Calculated properties

At the r2SCAN+rVV10 level, Mg2P2Se6 (space group R-3) shows a frequency of the most intense infrared-active mode of 215 cm⁻¹, an integrated molar absorption coefficient of the strongest IR line of 663 km/mol per formula unit, a total IR intensity per unit volume of 9.94 km/mol per Å³, a fraction of the total IR intensity in the strongest line of 56 % and a frequency of the highest optical mode at q = 0 neglecting LO–TO splitting of 495 cm⁻¹.

At the DFT (r2SCAN) level, the (10-10) Au6Sr2Ge3 surface (space group P-62m, hexagonal) shows an electron work function of 4.2 eV.

According to DFT (r2SCAN), NdAlTeO6 (space group P-31c) has an elastic shear modulus of 76 GPa and an E of 197 GPa.

According to AMSET without the carriers' screening of phonons (r2SCAN's bands fitted to HSE06's, with spin-orbit coupling), CuAu-ordered AlGaAs2 (space group P-4m2, tetragonal) has a thermoelectric power from AMSET for 10¹⁹ electrons/cm³ at 900 K of -379 μV K⁻¹, an intrinsic electron–polar-phonon scattering rate at 900 K of 43.8 per ps, a relative contribution of polar optical phonons to electron scattering in the pure crystal at 900 K of 85 % and an electrical conductivity σ calculated with AMSET for 10¹⁹ cm⁻³ electron doping at 900 K of 159 S/cm.

At the DFT (PBEsol) level, Ta8Ti (space group I4/mmm, tetragonal) shows an elastic shear modulus of 59 GPa and an E of 160 GPa.

According to derived from AMSET without the carriers' screening of phonons (r2SCAN's bands fitted to HSE06's, with spin-orbit coupling), and from the phonons' Boltzmann equation (r2SCAN), AlSiCN (space group Pmn21) (temperature: 600, bands: hse06, carriers: holes, doping: 19) has a maximum p-type thermoelectric figure of merit at 600 K (κ_L scaled from 300 K) of 0.0033.

According to DFT (r2SCAN), CuFeSb (space group P4/nmm, tetragonal) has a maximum magnetic moment on an individual atom of 2.82 μ_B, a magnetization of 0.64 T, a magnitude of the spin polarisation of the Fermi-level density of states of 22 % and an energy advantage of parallel spin alignment over the best alternative arrangement of 17 meV per magnetic atom. As measured, it has an ordered moment of 1.5 μB (for Fe, neutron powder diffraction) and a saturation moment per atom of 0.5667 μB (polycrystal, 2 K, SQUID magnetometry).

At the a fit to the RPA's screening (on r2SCAN's bands) level, Hf2Lu2O7 (space group C2/m, monoclinic) shows a range-separation parameter of 1.37 Å⁻¹.

At the r2SCAN+rVV10 level, GeS (space group Cmcm) shows an E_form of -0.3 eV per atom. When GeS (orthorhombic, Pnma) is measured, the formation enthalpy is -69 kJ/mol.

At the isotropic Eliashberg theory in r2SCAN level, ZrGeSi (space group C2/c, monoclinic) shows a superconducting critical temperature T_c from the isotropic Eliashberg equations of 0.5 K.

At the DFT (r2SCAN) level, the (100) Ag2Mg4La surface (space group P4_2/mnm, tetragonal) shows a surface energy of 0.9 J/m2.

According to r2SCAN, from the optical spectrum, Zr5AlSn2 (space group I4/mcm) has an intraband plasma energy ħω_p of 2.40 eV.